First-principles data

HSE06 run on Hg2 Pb1 S2 Se1 (I-4m2) finished: calculated lowest direct bandgap = 1.101 eV
PW91 run on ordered Sc0.875In0.125N (Cmmm) finished: calculated lowest direct bandgap = 0.203 eV
PBEsol run on Al2 As3 Ga3 Sb2 (I-4m2), external pressure of 1.5 GPa finished: calculated lowest direct bandgap = 0.392 eV
GFN1-xTB (tight binding) run on rutile TiO2, +1.5% biaxial (001) strain at constant perpendicular cell length finished: calculated lowest direct bandgap = 1.515 eV [expt.: unstrained TiO2 (rutile, P42/mnm): smallest direct gap = 3.2 eV]
PBE run on Hf2ZrTiS8 (P2/m) finished: calculated lowest direct bandgap = 0.355 eV
WC run on In2Sb2Se3Te3 (Cm) (remark: doubtful: the gap is so narrow that the bands may be crossed or inverted) finished: calculated lowest direct bandgap = 0.233 eV
r2SCAN+D3(BJ) run on wurtzite CdTe (P63mc), -2% (11-20) biaxial strain finished: calculated lowest direct bandgap = 1.331 eV [expt.: CdTe (P63mc): band gap = 1.47 eV (film, UV-Vis absorption)]
HSE06 run on Sc2AlN3 (P-3m1), +1.2% uniaxial strain along [0001] finished: calculated lowest direct bandgap = 3.036 eV
r²SCAN run on Li2P3 (C2/m) finished: calculated lowest direct bandgap = 1.093 eV
PBEsol run on S3 Se1 Te1 Zn5 (Imm2) finished: calculated lowest direct bandgap = 1.123 eV
PBEsol run on LaCu3S3 (lanthanum copper sulfide) (R-3) finished: calculated lowest direct bandgap = 1.380 eV
PBE run on ordered Sc0.375Al0.625N (Pm) finished: calculated lowest direct bandgap = 3.499 eV